DFT results

[r²SCAN] cubic perovskite potassium zinc trifluoride: average lattice thermal conductivity at room temperature = 3.287 W m-1 K-1, average κL at room temperature (isotopically pure) = 3.298 W m-1 K-1 [expt.: thermal conductivity 5.5 W/(m K) (295 K)]
[MN15] LaN₄Sc₃ (P4̄3m): theoretical minimum direct band gap = 4.578 eV
[GGA-PBEsol] Sc5Y3N8 (R-3m): atomic volume = 12.3 Å³/atom
[r²SCAN] ordered In₀.₇₅Ga₀.₂₅As₀.₇₅Sb₀.₂₅ (Pm), -0.75% uniaxial strain along [001]: atomic volume = 28.6 Å³/atom
[PET-OMAD-S+D3(BJ) (machine-learned potential)] SrTa2O6 (C2/m): atomic volume = 14.3 Å³/atom [expt.: SrTa2O6 (Pnma): volume 13.12 Å³/atom (diffraction)]
[PET-OMat-S+D3(BJ) (machine-learned potential)] ordered Rb₂NaAs₀.₅P₀.₅ (P6̄m2): modulus of rigidity (Hill average) = 9.47 GPa, Hill-averaged Young's modulus = 23.41 GPa, c11 = 31.40 GPa, c12 = 11.33 GPa, c13 = 8.38 GPa, c33 = 18.88 GPa
[PBEsol+SOC] Cl₆SrTh (R3̄): theoretical energy gap = 4.50 eV
[PET-OMAD-S (machine-learned potential)] Li2O (Pnma), +1.2% biaxial strain in the (001) plane: E(ε) − E(0) = 1.184 meV/atom, mean in-plane normal stress in the tension-positive convention = 2.033 GPa
[r²SCAN] Ag₃FSe (R3), on the lattice of Ag3SF: average nearest-neighbour interatomic distance = 2.316 Å, avg. NN distance at the Se site (6 neighbors) = 2.595 Å
[GGA-PBEsol] Ag₅Pt (P6̄2m): frequency of the lowest Γ-point optical mode (negative values denote imaginary frequencies) = 71.59 cm⁻¹, ab-plane electron-phonon resistivity at room temperature = 2.582 micro-ohm cm, e-ph resistivity at room temperature (I ∥ c) = 2.967 micro-ohm cm, λe-ph = 0.116, mean free path le of conduction electrons at room temperature = 40.35 nm
[GGA-PBEsol] AuInPdTi (F4̄3m), on the lattice of TiPdCuIn: density of states within about 0.2 eV of the Fermi energy = 0.541 states/eV per atom, Fermi velocity averaged over the Fermi surface = 4.322 10⁵ m/s, Drude plasma energy ħω_p averaged over directions = 4.377 eV, bulk resistivity × MFP, directional mean = 12.34 10⁻¹⁶ Ω m²
[PET-OMAD-S (machine-learned potential)] AlNY₃ (Pm3̄m), +1.6% biaxial strain in the (111) plane, other dimensions held: E(ε) − E(0) = 7.214 meV/atom, mean in-plane normal stress in the tension-positive convention = 3.310 GPa